Calculations on Co$_{Ni}$ in trigonal Rh$_7$Ni$_2$ (#162) (1 in 6) with DFT-HSE06 yield a DOS within ~0.4 eV of E$_F$ of 0.722 states/eV per atom, an electron spin polarization in an energy window around E$_F$ of 5.96 %, a total spin moment per cell of 13.46 μB and a largest atomic spin magnetic moment of 2.424 μB.
With vdW-DF3-opt2, we obtain for anti-CdI2-type Ti$_2$O a DOS within ~0.4 eV of E$_F$ of 0.419 states/eV per atom.
With DFT-r2SCAN, we obtain for In$_{Au}$ in monoclinic YNiAu (#14) (1 in 8) a unit-cell edge length a of 6.116 Å, a cell parameter along the b axis of 5.318 Å, a length of lattice vector c of 7.472 Å, a mean dopant–neighbour distance over the 3 closest atoms of 2.601 Å and a per-atom volume change ΔV/V$_0$ of 1.083 %.
Calculations on tetragonal LaYGa$_2$ (#123) with DFT-PBEsol yield a heat of formation of -0.61 eV per atom.
Calculations on the tetragonal CdS (110) surface (#136) (17.5 Å film) with DFT (LDA) yield a computed band-gap energy of 0.00 eV. When bulk CdS (wurtzite, P63mc) is measured, the band gap is 2.42 eV (at Γ).
With DFT-r2SCAN, we obtain for In$_{Al}$ (site 2 of 3) in tetragonal TaIr$_4$Al$_5$ (#123) (1 in 20) a unit-cell edge length a of 2.963 Å, a length of lattice vector c of 16.17 Å, a mean dopant–neighbour distance over the 13 closest atoms of 2.886 Å and a per-atom volume change ΔV/V$_0$ of 1.186 %.
With HSE03, we obtain for the (100) surface of BaSr8Ca4 (I4/m) (14.8 Å film) (remark: doubtful: it includes the strain energy of another functional's geometry) a γ$_{surf}$ of 0.42 J/m2.
Calculations on neutral V$_{O}$ (5-fold site) in tetragonal Sr$_4$PbO$_5$ (#79) (40-atom cell) with DFT-HSE06 yield a computed max. energy gap near E$_F$ of 2.093 eV and a computed highest occupied to lowest unoccupied eigenvalue gap of 2.093 eV.
Calculations on the ThCr2Si2-type RbCo$_2$Se$_2$ (101) surface (#139) (11.0 Å film) with DFT-r2SCAN yield a DOS within ~0.2 eV of E$_F$ of 0.218 states/eV per atom, an electron spin polarization in an energy window around E$_F$ of -36.02 % and a largest atomic spin magnetic moment of 2.211 μB.
With DFT-r2SCAN, we obtain for the cubic MgRhSb (110) surface (#216) (13.1 Å film) a DOS within ~0.2 eV of E$_F$ of 0.563 states/eV per atom.
Calculations on Sb substituting for P in Sc2PAs (R-3m) (1 in 13) with DFT-r2SCAN yield a substitution energy E$_{sub}$ of 1.59 eV.
Calculations on tetragonal Cs$_2$SrCdAs$_2$ (#115) with PET-OMAD-S+D3(BJ) (machine-learned potential) yield a mean atomic volume of 32.0 Å³ per atom.
Calculations on Ge$_{Al}$ in aluminate sodalite Sr$_4$Al$_6$O$_{12}$S (1 in 12) with DFT (LDA) yield a computed max. energy gap near E$_F$ of 2.898 eV and a computed highest occupied to lowest unoccupied eigenvalue gap of 0.000 eV.
Calculations on the monoclinic AlNbO$_4$ (010) surface (#15) (10.1 Å film) with WC yield an ionisation energy of 7.03 eV.
Calculations on neutral In$_{Ga}$ in tetragonal MgIn$_4$Ga$_4$ (#139) (27-atom cell, from the pure elements) with r²SCAN+SOC (remark: doubtful: it includes the strain energy of another functional's geometry) yield an E$_{form}$ of -0.22 eV.
With PBE0, we obtain for wurtzite-derived MgGeN$_2$ a computed max. energy gap near E$_F$ of 4.858 eV and a computed highest occupied to lowest unoccupied eigenvalue gap of 4.858 eV. In experiments on MgGeN2 (Pna21), the band gap is 4.28 eV (film, optical transmittance).
With PET-MAD-S 1.6 (machine-learned potential), we obtain for neutral P$_{i}$ in trigonal CaMgCu$_2$P$_2$ (#164) (24-atom cell, from the pure elements) an E$_{form}$ of 2.01 eV.
With SevenNet-l3i5+D3(BJ) (machine-learned potential), we obtain for the rhombohedral BaCaF$_2$ (11$\bar{2}$0) surface (#166) (10.9 Å film) a γ$_{surf}$ of 0.34 J/m2.
With PBEsol+SOC, we obtain for the tetragonal CaPdGa$_2$Ge (100) surface (#107) (8.2 Å film) (remark: doubtful: it includes the strain energy of another functional's geometry) a γ$_{surf}$ of 1.00 J/m2.
With DFT (LDA), we obtain for the orthorhombic Ca$_3$Mg$_2$In$_3$ (010) surface (#71) (9.8 Å film) a DOS within ~0.2 eV of E$_F$ of 0.539 states/eV per atom.
With DFT (LDA), we obtain for the hexagonal Pt$_3$Pd (0001) surface (#194) (7.0 Å film) a DOS within ~0.2 eV of E$_F$ of 2.054 states/eV per atom.
Calculations on P$_{O}$ (site 1 of 3) in trigonal Ba$_5$Ta$_4$O$_{15}$ (#164) (1 in 15) with DFT-r2SCAN yield a length of lattice vector c of 12.07 Å, a mean dopant–neighbour distance over the 2 closest atoms of 2.480 Å and a per-atom volume change ΔV/V$_0$ of 5.628 %.
With PET-MAD-S 1.6 (machine-learned potential), we obtain for the tetragonal Sr$_2$Sb (100) surface (#139) (12.4 Å film) a γ$_{surf}$ of 0.53 J/m2.
With DFT-PBEsol, we obtain for a neutral La vacancy (20-fold site) in La3Pt7Ag2 (C2/m) (36-atom cell) a DOS within ~0.4 eV of E$_F$ of 0.561 states/eV per atom.
With vdW-DF, we obtain for monoclinic As$_2$Te$_5$ (#12) a DOS within ~0.4 eV of E$_F$ of 0.157 states/eV per atom.
Calculations on Rh$_{Sn}$ in orthorhombic Ca$_2$SnO$_4$ (#55) (1 in 4) with DFT-PBEsol (remark: doubtful) yield a computed max. energy gap near E$_F$ of 1.403 eV. Experimentally, undoped Ca2SnO4 (Pbam) has a band gap of 5.05 eV.
With r²SCAN+rVV10, we obtain for Fe$_{Si}$ (site 1 of 3) in orthorhombic BaSi$_2$ (1 in 32) a total spin moment per cell of 4 μB and a largest atomic spin magnetic moment of 2.974 μB.
Calculations on neutral V$_{H}$ in monoclinic HPbOI (#12) (32-atom cell) with DFT-HSE06 yield a computed max. energy gap near E$_F$ of 2.860 eV and a computed highest occupied to lowest unoccupied eigenvalue gap of 0.000 eV.
Calculations on tetragonal V$_5$Mo$_3$ (#123) with r²SCAN+rVV10 yield a heat of formation of -0.11 eV per atom.
Calculations on Si$_{Al}$ in cubic Ag$_7$Al (#225) (1 in 4) with DFT-r2SCAN (remark: doubtful) yield a substitution energy E$_{sub}$ of 1.03 eV.
Calculations on Sb$_{Si}$ in tetragonal NpPd$_2$Si$_2$ (#139) (1 in 10) with DFT (LDA) (remark: not the ground state) yield a DOS within ~0.4 eV of E$_F$ of 1.774 states/eV per atom, an electron spin polarization in an energy window around E$_F$ of 65.56 %, a total spin moment per cell of 18.55 μB and a largest atomic spin magnetic moment of 3.469 μB.
With DFT-r2SCAN, we obtain for a thin film exposing the (100) face of YInGaN$_3$ (about 11 Å thick (on the ordered crystal's own axes), with Sb for the outermost N) a conduction band minimum below the vacuum level of 3.99 eV.